First-principles data

r2SCAN predicts that Cr1 Cu1 Fe2 S5 (P21/c, monoclinic) has a maximum local magnetic moment of 3.30 μB, a magnetization of 0.00 T and an energetic preference for ferromagnetism over the lowest-lying alternative ordering of -239 meV per magnetic atom.
r2SCAN predicts that Co3Al2Si2 (Cmmm) has a maximum local magnetic moment of 0.31 μB, a magnetization of 0.07 T, an absolute DOS spin polarization at E_F of 15 % and an energetic preference for ferromagnetism over the lowest-lying alternative ordering of 6 meV per magnetic atom.
r2SCAN+U predicts that Co1 F4 Li1 (P21212, orthorhombic) has a maximum local magnetic moment of 3.12 μB, a magnetization of 0.00 T and an energetic preference for ferromagnetism over the lowest-lying alternative ordering of -48 meV per magnetic atom. When Co1 F4 Li1 (P21/c) is measured, the ordered moment is 3.62 μB (for Co, at 2 K, by neutron diffraction, on a powder).
r2SCAN+U predicts that Cl2 I1 Ti1 (C2/m, monoclinic) (remark: the magnetic order is undecided) has a maximum local magnetic moment of 0.84 μB and a magnetization of 0.10 T.
r2SCAN predicts that Ba1 S6 V3 (P-31m, trigonal) (remark: the magnetic order is undecided) has a maximum local magnetic moment of 1.60 μB, a magnetization of 0.25 T, an absolute DOS spin polarization at E_F of 100 % and an energetic preference for ferromagnetism over the lowest-lying alternative ordering of 1 meV per magnetic atom.
r2SCAN+U predicts that Cl3 Cr1 K1 (C2/c, monoclinic) has a maximum local magnetic moment of 3.47 μB, a magnetization of 0.38 T and an energetic preference for ferromagnetism over the lowest-lying alternative ordering of 6.3 meV per magnetic atom.
r2SCAN gives Co2 Fe5 P1 (Cmcm, orthorhombic) a maximum local magnetic moment of 2.91 μB, a magnetization of 2.11 T, an absolute DOS spin polarization at E_F of 42 % and an energetic preference for ferromagnetism over the lowest-lying alternative ordering of 132 meV per magnetic atom.
r2SCAN+U+rVV10 predicts that Ca2CoO2Br2 (Cmce) has a maximum local magnetic moment of 2.46 μB, a magnetization of 0.00 T and an energetic preference for ferromagnetism over the lowest-lying alternative ordering of -105 meV per magnetic atom.
r2SCAN gives F2 Mo1 Na1 O1 (Imma, orthorhombic) a maximum local magnetic moment of 1.47 μB, a magnetization of 0.00 T and an energetic preference for ferromagnetism over the lowest-lying alternative ordering of -205 meV per magnetic atom.
r2SCAN+U predicts that NaSrFeF6 (P-31c) (remark: the magnetic order is undecided) has a maximum local magnetic moment of 4.10 μB, a magnetization of 0.00 T and an energetic preference for ferromagnetism over the lowest-lying alternative ordering of 0.0 meV per magnetic atom.
PBEsol predicts that Co3Ni (P63/mmc) has a maximum local magnetic moment of 1.68 μB, a magnetization of 1.54 T, an absolute DOS spin polarization at E_F of 51 % and an energetic preference for ferromagnetism over the lowest-lying alternative ordering of 121 meV per magnetic atom.
r2SCAN+rVV10 gives Br2 Fe1 Y2 (P-3m1, trigonal) a maximum local magnetic moment of 2.34 μB, a magnetization of 0.03 T and an absolute DOS spin polarization at E_F of 14 %.
r2SCAN+U gives F6 Th1 V1 (Fm-3m, cubic) (remark: the magnetic order is undecided) a maximum local magnetic moment of 2.28 μB, a magnetization of 0.00 T and an energetic preference for ferromagnetism over the lowest-lying alternative ordering of 0.0 meV per magnetic atom.
r2SCAN gives Ce1 Si1 Zn1 (P63/mmc, hexagonal) a maximum local magnetic moment of 1.04 μB, a magnetization of 0.23 T, an absolute DOS spin polarization at E_F of 7 % and an energetic preference for ferromagnetism over the lowest-lying alternative ordering of 34 meV per magnetic atom.
r2SCAN predicts that Se2 Ti1 Zr1 (P21/m, monoclinic) has a maximum local magnetic moment of 0.73 μB, a magnetization of 0.00 T, an absolute DOS spin polarization at E_F of 0.0 % and an energetic preference for ferromagnetism over the lowest-lying alternative ordering of -2 meV per magnetic atom.
r2SCAN+rVV10 gives Cl2 F1 O1 Ru1 (C2/m, monoclinic) a maximum local magnetic moment of 1.09 μB, a magnetization of 0.00 T and an energetic preference for ferromagnetism over the lowest-lying alternative ordering of -209 meV per magnetic atom.
r2SCAN+U gives tungsten(III) fluoride (WF3) (R-3, rhombohedral) a maximum local magnetic moment of 1.52 μB and a magnetization of 0.00 T.
r2SCAN gives Eu1 Tl2 (P63/mmc, hexagonal) a maximum local magnetic moment of 6.95 μB, a magnetization of 0.00 T, an absolute DOS spin polarization at E_F of 0.0 % and an energetic preference for ferromagnetism over the lowest-lying alternative ordering of -4 meV per magnetic atom.
PBE gives Eu1 Pd3 Si2 (P6/mmm, hexagonal) a maximum local magnetic moment of 6.79 μB, a magnetization of 0.78 T, an absolute DOS spin polarization at E_F of 30 % and an energetic preference for ferromagnetism over the lowest-lying alternative ordering of 19 meV per magnetic atom.
r2SCAN gives Al1 Mn3 (Fm-3m, cubic) a maximum local magnetic moment of 3.74 μB, a magnetization of 0.74 T, an absolute DOS spin polarization at E_F of 8 % and an energetic preference for ferromagnetism over the lowest-lying alternative ordering of -128 meV per magnetic atom.
r2SCAN gives Co1 O3 Rb1 (P63/mmc, hexagonal) a maximum local magnetic moment of 1.14 μB, a magnetization of 0.32 T, an absolute DOS spin polarization at E_F of 100 % and an energetic preference for ferromagnetism over the lowest-lying alternative ordering of 2 meV per magnetic atom.
r2SCAN+U gives Fe1 Mg2 O6 W1 (P1, triclinic) a maximum local magnetic moment of 3.88 μB, a magnetization of 0.00 T and an energetic preference for ferromagnetism over the lowest-lying alternative ordering of -117 meV per magnetic atom.
PBE gives Mn1 Ni1 Si1 (Pnma, orthorhombic) a maximum local magnetic moment of 2.68 μB, a magnetization of 0.91 T, an absolute DOS spin polarization at E_F of 50 % and an energetic preference for ferromagnetism over the lowest-lying alternative ordering of 101 meV per magnetic atom. Measurements on it find a net moment of 0.873 μB/atom.
r2SCAN gives As2 Fe4 Nb1 (P42/mnm, tetragonal) a maximum local magnetic moment of 2.53 μB, a magnetization of 1.20 T, an absolute DOS spin polarization at E_F of 40 % and an energetic preference for ferromagnetism over the lowest-lying alternative ordering of 32.2 meV per magnetic atom.
r2SCAN+U gives manganese monoxide (MnO) (Pmmn, orthorhombic) a maximum local magnetic moment of 4.00 μB, a magnetization of 0.00 T and an energetic preference for ferromagnetism over the lowest-lying alternative ordering of -160.3 meV per magnetic atom. In experiments on MnO (Fm-3m), the ordered moment is 4.58 μB (for Mn).
r2SCAN+U gives As1 Li1 Mn2 O6 (R3, rhombohedral) a maximum local magnetic moment of 4.13 μB, a magnetization of 0.23 T and an energetic preference for ferromagnetism over the lowest-lying alternative ordering of -26 meV per magnetic atom.
r2SCAN+rVV10 gives iron orthotantalate (FeTaO4) (P2/c, monoclinic) a maximum local magnetic moment of 3.91 μB, a magnetization of 0.00 T and an energetic preference for ferromagnetism over the lowest-lying alternative ordering of -26 meV per magnetic atom. Measurements on FeTaO4 (P42/mnm) find an ordered moment of 2.96 μB (for Fe, 77 K).
r2SCAN predicts that dichromium tritelluride (Cr2Te3) (P-31c, trigonal) has a maximum local magnetic moment of 3.37 μB, a magnetization of 0.55 T, an absolute DOS spin polarization at E_F of 76 % and an energetic preference for ferromagnetism over the lowest-lying alternative ordering of 34 meV per magnetic atom. When Cr2Te3 (P-31c) is measured, the ordered moment is 2.78 μB (for Cr, the largest of three Cr sites, by neutron scattering, on a single crystal) and the net moment is 0.8 μB/atom (from magnetisation measurements).
r2SCAN predicts that Ge1 La1 Zr1 (I4/mmm, tetragonal) has a maximum local magnetic moment of 0.52 μB, a magnetization of 0.24 T, an absolute DOS spin polarization at E_F of 16 % and an energetic preference for ferromagnetism over the lowest-lying alternative ordering of 20 meV per magnetic atom.
r2SCAN predicts that Be6 Cu1 Mn2 (P-3m1, trigonal) has a maximum local magnetic moment of 3.34 μB, a magnetization of 0.00 T, an absolute DOS spin polarization at E_F of 0.0 % and an energetic preference for ferromagnetism over the lowest-lying alternative ordering of -53 meV per magnetic atom.
r2SCAN gives SrLaMn2O6 (I4/mmm) a maximum local magnetic moment of 2.96 μB, a magnetization of 0.72 T, an absolute DOS spin polarization at E_F of 100 % and an energetic preference for ferromagnetism over the lowest-lying alternative ordering of 16 meV per magnetic atom.
r2SCAN+rVV10 gives Eu2Bi2Te2S3 (P-3m1) (remark: the magnetic order is undecided) a maximum local magnetic moment of 6.79 μB, a magnetization of 0.62 T, an absolute DOS spin polarization at E_F of 80 % and an energetic preference for ferromagnetism over the lowest-lying alternative ordering of 0.0 meV per magnetic atom.